Formula & Space group & System & Method & Remark & Result & experiment \\
\hline
6H-silicon carbide & - & P63mc (form 2) before relaxation & GFN1-xTB (tight binding) & - & relative energy E_rel (reference: R3m structure) 2.02 meV/atom & - \\
Fe2IrPd3Ni2 & Pmmm & - & LDA & doubtful & net magnetic moment μ 1.04 μB per atom & - \\
cuprite (copper(I) oxide) & - & - & r2SCAN & - & volume 12.9 A^3/atom & volume = 12.96 Å³/atom (diffraction) \\
Cd2SeTe & Pmn21 & +2.25% [001]/[100] shear strain & PBEsol & - & energy relative to the unstrained structure 0.598 meV/atom; tangential stress 0.269 GPa & - \\
PdNiAs & P-62m & - & PBE & - & volume 14.2 A^3/atom & - \\
SnMoO4 & Cmmm & +0.5% (001) biaxial strain & MACE-MPA-0 (machine-learned potential) & - & energy relative to the unstrained structure 0.435 meV/atom; half-trace of the in-plane stress tensor (compression negative) 1.109 GPa & - \\
Ca2Hg2CTe & P-6 & - & r2SCAN+rVV10 & doubtful: it includes the strain energy of another functional's geometry & formation energy -0.06 eV per atom & - \\
Mg2GaAl3O8 & Cm & - & MACE-MPA-0+D3(BJ) (machine-learned potential) & - & arithmetic mean of the Voigt and Reuss shear moduli 60.77 GPa; E_VRH 163.6 GPa & - \\
Ba2YTaO6 & P4/mmm & +1% uniaxial strain along [110] & PBEsol & - & computed band gap 2.39 eV & unstrained Ba2YTaO6 (Fm-3m): band gap = 4.6 eV (powder, diffuse reflectance) \\
scandium tantalate (ScTaO4) & Pc & - & PBEsol & - & computed E_g^dir 3.131 eV & - \\
WMoN2 & P3m1 & P3m1 configuration, 6% heteroatomic pairs & LDA & - & volume 9.8 A^3/atom & - \\
HfZrS4 & - & two-dimensional (2D) nanosheet, uniaxial Δa/a_0 = +2.4%, with a the shortest lattice vector & PBE & - & m_e* 0.41 m₀ & - \\